Simulation summary

compound  space group  system  experiment  functional  remark  result
GaBiS2  C2/c  -  -  r2SCAN  -  volume 23 Å³ per atom
SiS2  I4/mcm  on the lattice of SiSe2  -  PBEsol+D3(BJ)+SOC  -  hole mass (harmonic mean over directions) 2.332 m_e
platinum nickel germanide PtNiGe2  Pm  -  -  LAK  -  density of states within about 0.4 eV of the Fermi level 0.293 states/eV per atom
Au-Al compound Au7Al  I4/mmm  -  -  OFR2  -  density of states within about 0.2 eV of the Fermi level 0.283 states/eV per atom
Ti-Nb-Co-Cu compound TiNbCo2Cu  Ama2  -  -  optPBE-vdW  doubtful: it includes the strain energy of another functional's geometry  energy of formation -0.2 eV per atom
HfCuSiAs  P4/nmm  -  -  LDA  -  energy of formation -0.6 eV per atom
Sc2MoO6  I-42m  -  -  PBEsol  -  shear modulus (Hill average) 54.67 GPa; Young's modulus (Hill average) 147.0 GPa; elastic constant C11 196.0 GPa; elastic constant C12 150.7 GPa; elastic constant C13 116.2 GPa
In2AlP2As  P3m1  +1.6% biaxial strain in the (0001) plane  -  r²SCANh  -  calculated band gap 1.5 eV
LiScHfCoCu2Al3  Pm  -  -  PBEsol  without LO-TO splitting  top optical phonon 389 cm⁻¹
ordered Cu2Cd0.5Hg0.5Br4  Amm2  -  -  GFN1-xTB (tight binding)  -  shear modulus (Hill average) 7.14 GPa; Young's modulus (Hill average) 18.65 GPa; Poisson's ratio (Hill average) 0.306; longitudinal speed of sound in a polycrystal 2.235 km/s; transverse speed of sound in a polycrystal 1.181 km/s
CuFeBr2I2  C2  -  -  HISS  doubtful  hole mass (harmonic mean over directions) 1.644 m_e
Sn2GeZnS4  Pm  -  -  HSE06  -  mean electron mass 0.65 electron masses
Sn3Mg2Se2Te3  Immm  -0.75% equibiaxial strain in (001)  -  PBEsol  -  calculated band gap 0.2 eV
stishovite (silicon(IV) oxide)  P42/mnm  -  optical gap = 8.75 eV (single crystal, 290 K, optical absorption threshold)  HSE06  -  calculated band gap 7.8 eV
UPdSn  P6/mmm  -  -  r2SCAN  -  lowest optical phonon at the zone centre (negative if imaginary) 75.87 cm⁻¹
iridium nickel tin carbide Ir2Ni4Sn2C  P4/mmm  -  -  MACE-MPA-0 (machine-learned potential)  -  elastic constant C44 54.39 GPa; Poisson's ratio (Hill average) 0.368; longitudinal speed of sound in a polycrystal 4.595 km/s; transverse speed of sound in a polycrystal 2.097 km/s; elastic Debye temperature 298.7 K
ordered Mg0.4Cd0.2Hg0.4Te  C222  -  -  HSE06  -  energy of formation -0.6 eV per atom
ordered Bi2Se0.5S0.5Te2  C2/m  C2/m configuration, 100% heteroatomic pairs  -  PET-MAD-S 1.6+D3(BJ) (machine-learned potential)  -  bulk modulus 30 GPa
Sc-Zn compound Sc2Zn  I4/mmm  -  -  r2SCAN  -  lattice constant a 3.295 Å; lattice constant c 11.56 Å; density 4.109 g/cm³; mean distance to the nearest neighbour 2.872 Å
Ta-Mo-Ru-Ni compound Ta2MoRu8Ni  P3m1  in the unit cell of Ta2MoCo8Ni  -  r2SCAN  -  density of states within about 0.4 eV of the Fermi level 0.863 states/eV per atom
NpCo2Ge2  I4/mmm  -  -  PBEsol+SOC  -  density of states within about 0.2 eV of the Fermi level 1.651 states/eV per atom; largest spin moment on one atom 3.054 μB; largest orbital moment on one atom, in size 3.085 μB
Mo-Ru compound MoRu3  Pmm2  -  -  r2SCAN  -  density of states within about 0.2 eV of the Fermi level 0.879 states/eV per atom; mean Fermi velocity 4.707 10⁵ m/s
Mn-Co-Pt compound MnCo2Pt8  C2/m  -  -  MACE-MPA-0 (machine-learned potential)  -  bulk modulus 237 GPa
Cr4InTe8  F-43m  spins tetrahedral  -  HSE06  -  largest spin moment on one atom 3.176 μB
Zr8OsRu  P-1  -1.6% uniaxial strain along [001]  -  HISS  -  density of states within about 0.2 eV of the Fermi level 0.812 states/eV per atom
reidite (zirconium(IV) silicate)  I41/a  at p = 12 GPa  ZrSiO4 (zircon, I41/amd) at ambient pressure: refractive index = 1.925 (at 589 nm)  HSE06+BSE  -  binding energy of the lowest direct exciton 0.777 eV; energy of the lowest bright exciton 5.529 eV; onset of strong absorption (10 per μm) 5.400 eV; reflectance at 589 nm 12.63 %; refractive index at 589 nm 2.103
Cs2TiClBr5  I4mm  -  -  PET-OMat-S (machine-learned potential)  -  lowest optical phonon at the zone centre (negative if imaginary) 24.58 cm⁻¹
cobalt iridium silicide CoIr5Si3  I-4m2  -  -  PBEsol  -  energy of formation -0.4 eV per atom
Ti2WS2Se4  P3m1  -  -  sX-LDA  doubtful: the gap is so narrow that the bands may be crossed or inverted  calculated smallest direct gap 1.039 eV
Hf3TaC2N2  R-3m  -  -  SCAN  doubtful: it includes the strain energy of another functional's geometry  energy of formation -1.5 eV per atom
TaGeW2Si2  Amm2  -  -  HSE06  -  density of states within about 0.2 eV of the Fermi level 0.466 states/eV per atom
manganese phosphide Mn3P  I-4  +0.8% [001] uniaxial strain  -  PBEsol  -  net moment 0.2 μB per atom